Simulation summary

At the r²SCAN level, RaPo (Fm-3m) shows a V/N of 50.8 Å³ per atom. According to HSE, In4Ta4O3(CN2)F16 (I4mm) (NM calculation) has a V/N of 21.5 Å³ per atom. At the r²SCAN level, SrSnV2MoO11 (Cc) shows a V/N of 14.6 Å³ per atom. At the r²SCAN level, Bi3SbAs2 (P3m1) shows a V/N of 30.5 Å³ per atom. At the GGA-PBEsol level, Zn4Zr3TiN8 (P3m1) shows a V/N of 11.7 Å³ per atom. Measurements on HfN (Fm-3m) find a volume of 11.53 Å³/atom (diffraction). According to r²SCAN, HfN (P63/mmc) (no spin) has a V/N of 11.6 Å³ per atom. According to r²SCAN, Sc2GeSe2 (P4/nmm) has a V/N of 20.8 Å³ per atom. Measurements on Zn2TiO4 (P4122) find a volume of 10.81 Å³/atom (diffraction). At the B3LYP level, Zn2TiO4 (P4122) shows a V/N of 11.1 Å³ per atom. According to r²SCAN, Mg2Ti3C2O3 (R-3m) has a V/N of 9.9 Å³ per atom. In the lab, SrPbO3 (Pnma) shows a volume of 14.54 Å³/atom (diffraction). At the r²SCAN level, orthorhombic perovskite SrPbO3 shows a V/N of 14.8 Å³ per atom. According to r²SCAN+rVV10, Ga4Sn (R-3m) has a V/N of 20.3 Å³ per atom. At the r²SCAN level, Na4Al2TaNbO10 (Pm) shows a V/N of 12.0 Å³ per atom. According to r²SCAN, Ca2CuN2 (I4/mmm) has a V/N of 15.4 Å³ per atom. As measured, SrAl2O(BO3)2 (R-3c) has a volume of 13.76 Å³/atom (diffraction). At the r²SCAN level, SrAl2O(BO3)2 (R-3c) shows a V/N of 13.9 Å³ per atom. According to r²SCAN+U, In2Mo2O7 (I-4) has a V/N of 12.1 Å³ per atom. At the r²SCAN level, MgS2 (Pa-3) shows a V/N of 19.0 Å³ per atom. At the GGA-PBEsol level, Ba2LaAs2Cl (P-3m1) shows a V/N of 32.6 Å³ per atom. According to r²SCAN, CaLa3ZnAl5Th4Si6O10 (R3m) has a V/N of 18.1 Å³ per atom. At the r²SCAN level, W5B4C3 (P-6m2) shows a V/N of 10.0 Å³ per atom. At the r²SCAN level, TlLaMo2O8 (I-4) shows a V/N of 15.4 Å³ per atom. According to r²SCAN, Nb3Se (P42/nbc) (NM calculation) has a V/N of 17.3 Å³ per atom. According to HSE, GeSi (P63mc) has a V/N of 21.4 Å³ per atom. In experiments on Ba4GeAs4 (P-43n), the volume is 33.56 Å³/atom (diffraction). According to HSE, Ba4GeAs4 (P-43n) has a V/N of 33.9 Å³ per atom. Experimentally, InBr3 (C2/m) has a volume of 30.33 Å³/atom (diffraction). According to r²SCAN, InBr3 (Fddd) has a V/N of 32.6 Å³ per atom.